Formula, Symmetry, System, Method, Remark, Volume [Å³/atom], observed
SnSi4Ge5, Imm2, -, SCAN, -, 22.6, -
Ag3Br2I, P-6m2, -, SevenNet-0 (machine-learned potential), -, 27.0, -
B2 HfCo, Pm-3m, at 12 GPa, PBEsol, not the ground state, 14.1, HfCo (Pm-3m) at ambient pressure: volume 15.84 Å³/atom (diffraction)
TaWN2, Pmm2, Pmm2 order with 33% unlike pairs, PET-MAD-S 1.6 (machine-learned potential), -, 10.4, -
AgO, P4_2/mmc, +1.6% biaxial strain in the (001) plane, r2SCAN, -, 14.7, unstrained AgO (C2/c): volume 13.33 Å³/atom (diffraction)
Lu3Sc5S, P-62m, -, PET-OMat-S (machine-learned potential), -, 24.1, -
tetragonal BiOBr, -, -, PBE+D3(BJ), -, 21.0, volume 20.64 Å³/atom (diffraction)
Sr2Hf2O5Te, I422, at 6 GPa, r2SCAN, -, 15.9, -
Cu3CoNi2P3, Amm2, -, PBE, -, 12.0, -
AlInMnNi, P4/mmm, +2% biaxial strain in the (001) plane, PBEsol, -, 14.1, -
ordered Mo0.5W0.5N, P3m1, -, SevenNet-l3i5 (machine-learned potential), -, 10.5, -
Cr3GaO, Pm-3m, at 15 GPa, PBE, -, 10.6, -
zinc blende SnC, -, -, rev-vdW-DF2, -, 16.8, -
TaSi4C3Ge2, P3m1, at 1 GPa, rVV10, -, 14.6, -
Hf3ZrO8, Amm2, -0.75% biaxial strain in the (010) plane, PET-OMAD-S (machine-learned potential), -, 10.8, -
CdZrH6, R-3m, -, PBEsol, -, 7.5, -
GeSi3, P3m1, +1.6% uniaxial strain along [0001], GFN1-xTB (tight binding), -, 22.8, -
CaZnTi2O6, P4/mmm, -, PBEsol, -, 11.2, -
EuSrHfSnO6, F-43m, -, PET-OMat-S (machine-learned potential), -, 14.0, -
In2PAs, P-4m2, -, r2SCAN+D4, -, 26.8, -
L10 FePd, -, spins ferromagnetic, LDA, -, 12.7, -
ZrWO5, Pm, -, PBEsol, -, 13.6, -
Ag2GaVTe4, I-4, -, LDA, -, 28.4, -
CO2, P6222, -, PBE+D3(BJ), -, 8.2, "CO2 (Pa-3): volume 14.82 Å³/atom (150 K, diffraction)"